## Ru5Pt2Si2Ge2 (P3m1), at 20 GPa
HSEsol results
calculated bandgap energy: 0.00 eV

## C2HgN2O2 (Cmce)
B1WC results
calculated bandgap energy: 4.89 eV
experiment: optical gap = 4.4 eV (optical measurement)

## Rb3NbSe3Te (Cc)
DD-RSH-CAM results
calculated bandgap energy: 3.28 eV

## tricopper nitride (Cu3N) (Pm-3m)
B3LYP results
calculated bandgap energy: 1.73 eV
experiment: optical gap = 1.92 eV (anti-ReO3, UV-vis absorption)

## barium orthothiosilicate (Ba2SiS4) (Ama2), on the lattice of Sr2SiS4
DSH results
calculated bandgap energy: 4.62 eV

## Pb2SnHg2S5 (R3m)
r²SCAN results
remark: doubtful: the gap is so narrow that the bands may be crossed or inverted
calculated bandgap energy: 0.10 eV

## InGaO3 (P6_1), -1% uniaxial strain along [0001]
HSEsol results
calculated bandgap energy: 3.55 eV
experiment: unstrained InGaO3 (β-Ga2O3 type, C2/m): band gap = 3.3 eV (approximate)

## HfAl2F8 (C2/m), -2% biaxial strain in the (010) plane
evGW@r2SCAN results
calculated bandgap energy: 7.54 eV